Computed values

Calculations on Ti2Nb2VFe [No. 12] with PET-OMat-S (machine-learned potential) yield a transverse speed of sound in a polycrystal of 3.035 km/s and an elastic Debye temperature of 400.2 K. With PBEsol, we obtain for RbLi2InBrCl5 [P1] a transverse speed of sound in a polycrystal of 1.616 km/s and an elastic Debye temperature of 177.0 K. Calculations on Ta3WNi2 [No. 42] with MACE-MPA-0 (machine-learned potential) yield a transverse speed of sound in a polycrystal of 2.141 km/s and an elastic Debye temperature of 289.9 K. With HSE06, we obtain for Ca4Mg4Sn3Ge [No. 107] a transverse speed of sound in a polycrystal of 3.022 km/s and an elastic Debye temperature of 332.3 K. With HSE06, we obtain for VWIr2 [No. 65] a transverse speed of sound in a polycrystal of 3.158 km/s and an elastic Debye temperature of 432.8 K. With LDA, we obtain for LuScTa2O8 [No. 3] a transverse speed of sound in a polycrystal of 2.633 km/s and an elastic Debye temperature of 388.7 K. Calculations on HZO (HfZrO4) [No. 88] with PBEsol yield a transverse speed of sound in a polycrystal of 3.004 km/s and an elastic Debye temperature of 451.6 K. Calculations on Pt4P3N5 [No. 146] with MACE-MPA-0 (machine-learned potential) yield a transverse speed of sound in a polycrystal of 1.963 km/s and an elastic Debye temperature of 282.3 K. With PBEsol, we obtain for L12 titanium trialuminide [No. 221] a transverse speed of sound in a polycrystal of 4.633 km/s and an elastic Debye temperature of 613.9 K. In the lab, TiAl3 (I4/mmm) shows a Debye temperature of 681 K (single crystal, 295 K, from elastic constants, ultrasonic velocities). With PBEsol, we obtain for CaLaCeZn [No. 139] a transverse speed of sound in a polycrystal of 1.669 km/s and an elastic Debye temperature of 177.5 K. With PBEsol, we obtain for Ag2InScSe3S [No. 1] a transverse speed of sound in a polycrystal of 1.404 km/s and an elastic Debye temperature of 160.0 K. Calculations on Ca5MgS6 [C2/m] with PBEsol yield a transverse speed of sound in a polycrystal of 3.964 km/s and an elastic Debye temperature of 469.7 K. Calculations on Ba3Sr3B2P2O6 [No. 187] with MACE-MPA-0 (machine-learned potential) yield a transverse speed of sound in a polycrystal of 2.788 km/s and an elastic Debye temperature of 335.0 K. Calculations on Cs3KGaI5 [P1] with r2SCAN yield a transverse speed of sound in a polycrystal of 1.060 km/s and an elastic Debye temperature of 94.12 K. Calculations on Rb4AlGa3Si2Ge2 [No. 44] with PET-MAD-S 1.6 (machine-learned potential) yield a transverse speed of sound in a polycrystal of 2.579 km/s and an elastic Debye temperature of 274.0 K. Calculations on CuAgAl10 [No. 12] with EAM (force field) yield a transverse speed of sound in a polycrystal of 2.874 km/s and an elastic Debye temperature of 379.4 K.